Simulation summary

Formula & Space group & System & experiment & Functional & Remark & Result \\
\hline
Ga5AlP6 & C222 & biaxial ε∥ = +2.4%, (001) plane & - & HSE06@PBE & - & calculated band gap 1.91 eV \\
Zn3HgSTe3 & P3m1 & - & - & PET-OMat-S (machine-learned potential) & - & volume 28.9 Å³/atom \\
W4NS & I-4m2 & with the lattice vectors of W4CS & - & DFT (PBE) & - & mean distance to the nearest neighbour 2.233 Å; mean distance from the N site to its 6 nearest neighbours 2.258 Å \\
AlIn5P6 & Cm & - & - & TPSS & - & calculated smallest direct gap 0.971 eV \\
FeCoNi & I4mm & - & - & DFT-LDA & doubtful: it includes the strain energy of another functional's geometry & formation energy 0.02 eV/atom \\
RuPt & R-3m & biaxial ε∥ = +1%, (0001) plane & - & TPSS & - & density of states within about 0.2 eV of the Fermi level 1.404 states/eV per atom; mean Fermi velocity 4.414 10⁵ m/s; energy relative to the unstrained cell 5.290 meV/atom; mean in-plane stress, positive in tension 5.946 GPa \\
ScInN2 & P4/mmm & - & - & DFT (PBEsol) & - & shear modulus (Hill average) 120.9 GPa; Young's modulus (Hill average) 300.4 GPa; elastic constant C11 382.3 GPa; elastic constant C12 82.75 GPa; elastic constant C13 127.5 GPa \\
WSSe & - & sheet, +0.8% biaxial strain in its plane & - & PBE0@PBE & - & calculated band gap 2.88 eV \\
Hf2WMoN4 & C2/m & under 3 GPa pressure & - & r2SCAN meta-GGA & - & lattice constant a 12.64 Å; lattice constant b 2.931 Å; lattice constant c 5.079 Å; density 13.35 g/cm³; mean distance to the nearest neighbour 2.211 Å; shortest distance from Hf to its first shell of neighbours 2.238 Å \\
monoclinic nickel diphosphide & C2/c & biaxial ε∥ = -1.6%, (100) plane & NiP2 (C2/c): a = 6.374, b = 5.616, c = 5.629 Å (single crystal, 100 K, single-crystal X-ray diffraction, on the paper's own axes); unstrained NiP2 (C2/c): density 4.576 g/cm³ (x-ray) & DFT (PBEsol) & - & lattice constant a 6.416 Å; lattice constant b 5.477 Å; lattice constant c 5.489 Å; density 4.769 g/cm³; mean distance to the nearest neighbour 2.148 Å; shortest distance from P to its first shell of neighbours 2.148 Å \\
PdNiSn2 & Pmn21 & on the lattice of PdNiGe2 & - & DFT-LDA & - & density of states at the Fermi level 0.238 states/eV per atom \\
Mo2Ti2Si3Ge & Pm & biaxial ε∥ = +0.5%, (001) plane & - & PET-OMAD-S (machine-learned potential) & - & volume 14.9 Å³/atom \\
K2NiO2 & I4/mmm & biaxial ε∥ = -1.2%, (001) plane & unstrained K2NiO2 (I4/mmm): volume 20.06 Å³/atom (diffraction) & SevenNet-l3i5 (machine-learned potential) & - & volume 20.4 Å³/atom \\
KLi2PS4 & I-42m & - & - & DFT (PBE) & - & elastic Debye temperature 334.7 K \\
Ag2NiP2O7 & C2/c & - & - & PBE+U & - & volume 14.4 Å³/atom \\
HfZrO4 (hafnium zirconate) & Pmmn & - & - & DFT (PBE) & - & electron effective mass 0.99 m_e \\
BaSrHf2O6 & P4/mmm & +1.2% shear strain between [110] and [001] & - & rev-vdW-DF2 & doubtful: the result may have an error that comes from the set-up or the analysis & electron effective mass 0.47 m_e \\
MoSe2 (molybdenum(IV) selenide) & - & two-dimensional structure, strained -1.5% along both in-plane axes & - & HSE06 hybrid DFT & - & calculated smallest direct gap 2.090 eV \\
InI (indium monoiodide) & - & two-dimensional structure, uniaxial ΔL/L0 = +0.5% along the in-plane direction orthogonal to a shortest lattice vector & - & GLLB-SC & doubtful & hole mass (harmonic mean over directions) 0.428 m_e \\
Y2PF3 & Cmmm & at 2 GPa & - & DFT (PBEsol) & doubtful: two programs disagree under PBEsol & lowest optical phonon at the zone centre (negative if imaginary) -74.68 cm⁻¹ \\
InTe (indium(II) telluride) & - & two-dimensional structure, with the lattice vectors of InSe & - & SCAN & - & ionization potential 5.20 eV \\
W2Mo2S7Se & P3m1 & +2% equibiaxial strain in (0001), other strain components zero & - & PBE+D3(BJ) & - & energy relative to the unstrained cell 11.72 meV/atom; mean in-plane stress, positive in tension 5.320 GPa \\
BiSbSe2I2 & Pmn2_1 & biaxial ε∥ = -1.5%, (010) plane & - & PET-OMat-S+D3(BJ) (machine-learned potential) & - & volume 30.6 Å³/atom \\
Zr2As2ClBr & - & two-dimensional structure & - & HSE06@PBE & - & calculated band gap 1.74 eV \\
Ga4TeSe3 & P3m1 & +2.25% shear strain between [1-100] and [0001] & - & PET-OMat-S+D3(BJ) (machine-learned potential) & - & energy relative to the unstrained cell 0.347 meV/atom; shear stress 0.195 GPa \\
LaCu2Si2 & I4/mmm & +4.5% strain applied along the [110] axis & - & DFT (PBEsol) & doubtful & uniaxial stress, positive in tension 5.805 GPa \\
KLaO2 & R-3m & biaxial ε∥ = +2.4%, (10-10) plane & - & DFT-LDA & doubtful & electron effective mass 0.79 m_e \\
Pb2SSe & - & two-dimensional structure & - & DFT (PBEsol) & - & calculated band gap 1.24 eV \\
SrNiOS & Pmmm & - & - & DFT (PBE) & - & density 4.425 g/cm³; mean distance to the nearest neighbour 2.257 Å; lattice constant a 3.928 Å; lattice constant b 4.118 Å; lattice constant c 4.509 Å; mean distance from the Ni site to its 4 nearest neighbours 2.109 Å \\
RuSi2 & Fm-3m & - & - & r2SCAN meta-GGA & - & volume 14.9 Å³/atom \\
ZrBr4 (zirconium(IV) bromide) & P2/c & biaxial ε∥ = -1.5%, (001) plane & - & r2SCAN+D3(BJ) & - & calculated smallest direct gap 3.137 eV \\
orthorhombic sodium fluoborate & - & - & - & r2SCAN meta-GGA & - & electron effective mass 0.63 m_e \\